First-principles data

formula & symmetry & theory & calculated energy band gap [eV] & expt. \\
\hline
c-boron nitride & - & HSE & 5.79 & band gap 6.2 eV (zinc blende, soft x-ray emission spectroscopy) \\
monoclinic LiLa₂SbO₆ & P2₁/c, no. 14 & HSE & 6.07 & - \\
rhombohedral ordered Hg₀.₅Cd₀.₅Se₀.₅S₀.₅ & R3m, no. 160 & HSE & 0.66 & - \\
monoclinic Y₂MnCrO₆ & P2₁/c, no. 14 & r²SCAN & 0.97 & - \\